crystal  symmetry  case  functional  result  experiment
PtInAl  F-43m  -  PET-OMAD-S (machine-learned potential)  ΔHf -0.59 eV/atom  -
A15 V3Ga  -  +3.38% shear deformation between [110] and [001]  DFT (LDA)  calculated band gap 0.00 eV  unstrained V3Ga (β, Cr3Si type, Pm-3n): band gap 0 eV (a metal, no gap)
Cd3SSeTe  Imm2  -  PBE0@PBE  calculated band gap 1.80 eV  -
ordered GaSb0.75P0.25  P-43m  using the Ga4As3P cell parameters  DFT-PBE  average nearest-neighbor distance 2.387 Å; mean Sb-site bond distance (CN = 4) 2.516 Å  -
CuInSn2P4  I-4  -1.2% [001] uniaxial strain  DFT-PBE  calculated band gap 0.00 eV  -
hexagonal InN  -  +0.75% [1-100] uniaxial strain  DFT-PBEsol  average volume per atom 15.4 Å3/atom  unstrained InN (P63mc): volume 15.39 Å³/atom (diffraction)
Cr4AlSnC2  P-6m2  -2.4% biaxial strain in the (0001) plane  DFT-PBEsol  a-axis length 2.851 Å; unit-cell edge length c 12.78 Å; mass density 6.970 g/cm3; average nearest-neighbor distance 2.137 Å; minimum first-shell distance around C 1.943 Å; largest C–ligand distance in the first coordination shell 1.950 Å  -
Hf2Nb2CN3  Pm  biaxially strained by +1.5% in the (001) plane  DFT (r2SCAN)  density of states within about 0.2 eV of the Fermi energy 0.262 states/eV per atom; energy difference ΔE with respect to the unstrained lattice 8.435 meV/atom; average in-plane stress (tensile positive) 7.931 GPa  -